Simulation summary

In4Al2NAs5 in P3m1, -1% biaxial strain in the (0001) plane by PET-OMat-S (machine-learned potential) → mean atomic volume 24.7 Å3/atom
MgSnH$_6$ (magnesium tin hydride) in P312 by r2SCAN → Debye temperature Θ$_D$ from the average sound velocity 453.9 K
RbErS2 in R-3m, +2% uniaxial strain along [1-100] by SevenNet-0 (machine-learned potential) → mean atomic volume 27.5 Å3/atom [experiment: unstrained RbErS2 (R-3m): volume = 26.67 Å³/atom (293 K, diffraction)]
filled skutterudite LaOs$_4$As$_{12}$, under 3 GPa by LDA → mean density of states in a window of roughly ±0.4 eV centred on E$_F$ 0.580 states/eV per atom
Nb$_2$WReTe$_8$ (niobium tungsten rhenium telluride) in Pmm2 by r2SCAN+rVV10 → mean atomic volume 26.3 Å3/atom
C$_6$H$_4$BrNO in P2$_1$, under 1 GPa by rVV10 → mean atomic volume 10.9 Å3/atom [experiment: C6H4BrNO (P21) at ambient pressure: volume = 11.84 Å³/atom (100 K, diffraction)]
In2Te3 in I41md by LDA (remark: doubtful: it includes the strain energy of another functional's geometry) → heat of formation -0.19 eV atom⁻¹ [experiment: In2Te3 (ZnS type, F-43m): formation enthalpy = -199 kJ/mol (298 K)]
VWB4 in Pmma by RPA@PBEsol (remark: doubtful: it includes the strain energy of another functional's geometry) → heat of formation -0.38 eV atom⁻¹
CsCrTe2 in R3m by MACE-MPA-0 (machine-learned potential) → lowest Γ-point phonon frequency excluding acoustic modes (imaginary reported as negative) 53.31 cm-1
Li$_3$YAs$_2$ (lithium yttrium arsenide) in P-3m1 by HSE06 → mean atomic volume 17.3 Å3/atom
Pt$_5$SSe$_4$Te$_5$ in P3m1, under biaxial strain of +1% in the (0001) plane by rSCAN → mean density of states in a window of roughly ±0.4 eV centred on E$_F$ 0.339 states/eV per atom
Hf2TiSe4Te2 in Cm by PBEsol+DMFT → largest local d moment surviving at long times in the paramagnet 0.121 μ_B, largest instantaneous d-shell moment m$_{inst}$ 1.481 μ_B, mass enhancement m*/m 1.097
intermetallic RuCu$_5$Al in R3m by PET-OMAD-S (machine-learned potential) → bulk modulus 162 GPa
intermetallic Sc$_3$Ni$_2$Hg in P4/mmm by HSE06 → mean density of states in a window of roughly ±0.2 eV centred on E$_F$ 0.527 states/eV per atom
C3BrN in P21/m by vdW-DF-C09 → mean atomic volume 17.2 Å3/atom
Lu2C in R-3m, on the lattice of Y2C by MS0 → computed energy gap 0.00 eV
HRhS$_2$ in Pmn2$_1$, under biaxial strain of -1.6% in the (010) plane by rev-vdW-DF2 → strain energy 4.548 meV/atom, avg. in-plane stress (+ = tension) -2.880 GPa
copper selenophosphate (Cu$_3$PSe$_4$) in Pmn2$_1$, under biaxial strain of -1% in the (001) plane by PET-OMat-S (machine-learned potential) → mean atomic volume 20.7 Å3/atom [experiment: unstrained Cu3PSe4 (Pmn21): volume = 20.45 Å³/atom (diffraction)]
Zr$_{12}$ScAl$_5$N$_6$ (zirconium scandium aluminum nitride) in P-62m by r2SCAN → mean atomic volume 16.7 Å3/atom
intermetallic Zr$_6$AgZn in Pm-3 by PET-OMat-S (machine-learned potential) → lowest Γ-point phonon frequency excluding acoustic modes (imaginary reported as negative) 95.50 cm-1
lead(II) titanate (PbTiO$_3$) in P2$_1$/m by r2SCAN → cell length a 6.208 Å, unit-cell parameter b 3.846 Å, lattice parameter c 6.684 Å, mass density 6.569 g/cm3, average nearest-neighbour interatomic distance 1.920 Å, angle β between the conventional lattice vectors a and c 106.2 ° [experiment: PbTiO3 (P4mm): density = 7.9 g/cm³ (single crystal)]
La$_4$Pb$_2$O (lanthanum lead oxide) in I4/mmm, -3.6% uniaxial deformation along [100] by r2SCAN → mean atomic volume 30.0 Å3/atom
MgNi4Ga3 in R-3m, at 8 GPa by PET-OMat-S (machine-learned potential) → mean atomic volume 12.0 Å3/atom
MgC4O4 in I41/amd by MS0 → direction-averaged hole mass m$_h$ (harmonic mean) 3.299 mₑ